Calculated properties

Task: estimate the OFR2 result for Cu3AsS4 (P-43m) (+2% uniaxial strain along [110]).
Answer: mean atomic volume 18.1 Å³/atom
As measured, unstrained Cu3AsS4 (Pmn21) has a volume of 18.37 Å³/atom (diffraction).

Task: estimate the HSE06 result for NaGaAs (C2/m).
Answer: shortest center-to-vertex distance in the As coordination polyhedron 2.527 angstrom and longest As–neighbour distance in the first coordination sphere 3.038 angstrom